Calculated properties

Crystal; Symmetry; System; Functional; Remark; Result; expt.
SnPb2CGe2; I-4m2; -; DFT (LDA); doubtful: it includes the strain energy of another functional's geometry; formation energy 0.71 eV/atom; -
rutile-type CaBr2; P42/mnm; -2% strain applied along the [110] axis; MACE-MPA-0 (machine-learned potential); -; volume 34.2 Å³/atom; unstrained CaBr2 (Pnnm): volume = 32.74 Å³/atom (diffraction)
MgZnTe2; P3m1; +1.6% equibiaxial strain in (0001); DFT-PBEsol; without LO-TO splitting; highest zone-center phonon frequency 255 cm-1; -
ZrWTi2C4; R-3m; -; LDA (VWN); -; theoretical band gap 0.00 eV; -
CdMgZn2Se4; P-42m; +2.4% biaxial strain in (110), no Poisson relaxation; DFT-PBE; -; mean electron effective mass 0.10 m_e; -
Pb2TiRuO6; Pmm2; +1.6% equibiaxial strain in (001); DFT-PBE; -; "lattice constant a 4.018 Å; lattice constant b 8.149 Å; lattice constant c 3.926 Å; density 8.518 g/cm³; mean distance to the nearest neighbour 2.067 Å; shortest distance from Pb to its first shell of neighbours 2.556 Å"; -
LaGe2TaO8; I-4m2; -; MACE-MPA-0 (machine-learned potential); -; "shear modulus (Hill average) 63.75 GPa; Young's modulus (Hill average) 170.0 GPa; elastic constant C11 280.3 GPa; elastic constant C12 59.50 GPa; elastic constant C13 127.2 GPa; elastic constant C33 395.7 GPa"; -
KTl2Bi; Fm-3m; -; WC+SOC; -; density of states within about 0.2 eV of the Fermi level 0.101 states/eV per atom; -
Sc2InGa3N6; Pm; +1% equibiaxial strain in (001); DFT-PBEsol; -; "longest distance from Ga to its first shell of neighbours 2.228 Å; strain normal to the (001) plane -0.467 %"; -
Hf3ZrTi2N6; Pm; -0.75% equibiaxial strain in (001); RPBE; -; density of states within about 0.4 eV of the Fermi level 0.364 states/eV per atom; -
YScGaN3; P3m1; -; DFT-PBEsol; doubtful; "mean electronic relative permittivity 9.910; long-wavelength refractive index (mean over directions) 3.148"; -
CsCl-type LuHg; -; -; MACE-MPA-0 (machine-learned potential); without LO-TO splitting; highest zone-center phonon frequency 61 cm-1; -
In7GaAs6Sb2; Pm; +1.6% biaxial strain in (100), no Poisson relaxation; DFT-PBEsol; -; theoretical band gap 0.00 eV; -
Mn2Fe2Co; Cm; +3.6% biaxial strain in (001), no Poisson relaxation; DFT-r2SCAN; doubtful; net magnetic moment 2.60 μB/atom; -
Ga4PAs2Sb; Pm; -1.2% equibiaxial strain in (001); DFT-PBE; -; "energy relative to the unstrained cell 3.128 meV/atom; mean in-plane stress, positive in tension -1.612 GPa"; -
rock-salt CrN; Fm-3m; -; DFT-PBEsol; not the ground state; volume 8.4 Å³/atom; volume = 8.92 Å³/atom (diffraction)
KScHf2O6; P4/mmm; -; DFT-PBE; -; theoretical band gap 1.75 eV; -
orthorhombic tridymite (SiO2); C2221; -0.8% equibiaxial strain in (100); DFT-PBEsol; -; theoretical band gap 5.62 eV; unstrained SiO2 (hexagonal, P3121): band gap = 8.9 eV (direct)
ZrTi6PtSi8; Pm; at a pressure of 2.5 GPa; DFT-r2SCAN; -; "longest distance from Pt to its first shell of neighbours 2.852 Å; change in volume -1.688 %"; -
SnSi5C6; Pm; +0.75% equibiaxial strain in (001); PBE0@PBE; -; theoretical smallest direct gap 2.675 eV; -
FeRhPdAl; Pmmm; -; MACE-MPA-0 (machine-learned potential); not the ground state; "shear modulus (Hill average) 44.84 GPa; Young's modulus (Hill average) 124.5 GPa; Poisson's ratio (Hill average) 0.388; longitudinal speed of sound in a polycrystal 5.320 km/s; transverse speed of sound in a polycrystal 2.273 km/s; elastic Debye temperature 317.5 K"; -
ScInAl2O6; R3; -; MACE-MPA-0+D3(BJ) (machine-learned potential); without LO-TO splitting; highest zone-center phonon frequency 693 cm-1; -
NbPt3S4Se4; P2/m; -; rVV10; -; lowest optical phonon at the zone centre (negative if imaginary) -117.7 cm⁻¹; -
MnVO3; R-3; -; DFT-PBEsol; -; net magnetic moment 0.80 μB/atom; -
rhombohedral BiFeO3; -; -; SCAN; -; net magnetic moment 0.00 μB/atom; BiFeO3 (perovskite): saturation moment per atom = 0.01 μB (in a saturating field, 5 K, weak ferromagnetism of canted antiferromagnet, epitaxial film, SQUID magnetometry)
Zn4Hg2SeSTe4; C2; -; PET-OMat-S (machine-learned potential); -; volume 29.2 Å³/atom; -
Li2Mn3GaO8; R-3m; at 12 GPa; DFT-r2SCAN; -; change in volume -6.580 %; -
FeVSbO6; P42nm; -; PBE+U; -; "lattice constant a 4.637 Å; lattice constant c 9.258 Å"; -
Fe3Co2Ni; P4/mmm; -; MACE-MPA-0 (machine-learned potential); -; volume 11.7 Å³/atom; -
InSe; P63mc; -; DFT-PBEsol; -; "density 5.227 g/cm³; mean distance to the nearest neighbour 2.745 Å; lattice constant a 4.104 Å; lattice constant c 8.442 Å; shortest distance from In to another atom 2.745 Å"; InSe (phase not stated): density = 5.55 g/cm³
Zr2Al; I4/mcm; +0.5% equibiaxial strain in (001); WC; -; density of states within about 0.2 eV of the Fermi level 1.145 states/eV per atom; -
Y3TiO6; P-62m; +1.5% biaxial strain in the (0001) plane; MACE-MPA-0 (machine-learned potential); -; volume 17.9 Å³/atom; -